## CuGeAsTe (Pca21, No. 29)
r2SCAN meta-GGA results
net magnetization: 0.00 Bohr magnetons per atom

## Pt7Cu (Fm-3m)
Eliashberg theory (on r²SCAN's linear response, with PBEsol's spin-orbit correction) results
Sommerfeld coefficient γ (r2SCAN, SOC-corrected where applicable): 33.81 mJ/(mol K²)
anisotropic Eliashberg Tc (r2SCAN, with any spin-orbit correction): 0.9 K
r2SCAN e-ph coupling parameter λ (incl. SOC correction, if any): 0.47
Tc from the isotropic Eliashberg equations using r2SCAN with any SOC correction applied: 0.6 K
clean-limit London penetration depth (r2SCAN, with any spin-orbit correction): 39 nm
clean-limit coherence length (r2SCAN, with any SOC correction): 604 nm

## Pd16B3 (C2/c, No. 15)
r2SCAN meta-GGA results
net magnetization: 0.00 Bohr magnetons per atom

## (CH8N5)(C4N5) (P21, No. 4)
GGA-PBEsol results
V/N: 11.1 Å^3/atom
expt.: volume 10.50 Å³/atom (200 K, diffraction)

## Dy2Zr2O7 (Fd-3m)
HSE06 hybrid DFT results
remark: 4f levels left out
calculated smallest direct band-gap energy Eg,dir: 4.46 eV
calculated band gap including spin-orbit coupling: 4.41 eV

## ZnBeTe2 (P-4m2, No. 115)
a thermal average over PBEsol's bands (fitted to HSE06's, with spin-orbit coupling) results
hole conductivity effective mass (HSE06 bands): 0.420 m_0

## Rb2AlF5 (P4/mmm)
r2SCAN meta-GGA results
calculated band gap: 7.15 eV

## scandium tungstate (Pbcn, No. 60)
MPB, on r²SCAN with the gap of HSE06 results
shortest wavelength with anomalous dispersion in a waveguide: 730 nm

## BaSbSe2F (P-1, No. 2)
a photodiode's simulation (drift-diffusion, with HSE06's gap and carriers and r²SCAN+rVV10's spectrum) results
remark: for evenly absorbed light, since the calculation absorbs none
photodiode 3 dB bandwidth: 1.08 GHz
saturation photocurrent density: 324.5 A/cm²

## Sc2RuIn (P4/mmm, No. 123)
r2SCAN meta-GGA results
net magnetization: 0.00 Bohr magnetons per atom

## OsAsP (P2/m, No. 10)
Boltzmann equation in r²SCAN+rVV10 results
relative coherence contribution to the lattice thermal conductivity at 300 K (BTE, r2SCAN): 0.00 %
κL,max/κL,min at 300 K (r2SCAN, BTE): 1.34
worst-direction phonon thermal conductivity kph at 300 K (Boltzmann transport, r2SCAN): 25.99 W m⁻¹ K⁻¹
average frequency-normalised phonon linewidth at 300 K (Boltzmann transport, r2SCAN): 0.50 %
mean phonon thermal conductivity κph at 300 K calculated using r2SCAN with van der Waals corrections: 30.61 W m⁻¹ K⁻¹

## BaAuSn (Imm2, No. 44)
r²SCAN+rVV10 results
compression modulus: 51 GPa

## ordered In0.25Al0.75As (P-43m, No. 215)
HSEsol, of the electrons alone, at long wavelengths results
Δn: 0.000
refractive index (RI): 2.973

## MnAs2O6 (P-31m)
r²SCAN+U results
compression modulus: 153 GPa

## Sr4Cu2O7 (P21/c, No. 14)
Boltzmann equation in r²SCAN+U results
ratio of maximum to minimum directional lattice thermal conductivity at 300 K from the Boltzmann transport equation with r2SCAN+U: 1.34
lattice thermal conductivity along the least conductive direction at 300 K (BTE, r2SCAN+U): 3.31 W m⁻¹ K⁻¹
r2SCAN+U average phonon linewidth-to-frequency ratio at 300 K: 2.9 %
Tr(κph)/3 at 300 K from the phonon Boltzmann equation at the r2SCAN+U level: 3.77 W m⁻¹ K⁻¹

## ordered GdI0.5Cl2.5 (Amm2, No. 38)
r2SCAN meta-GGA results
E_f: -2.41 eV per atom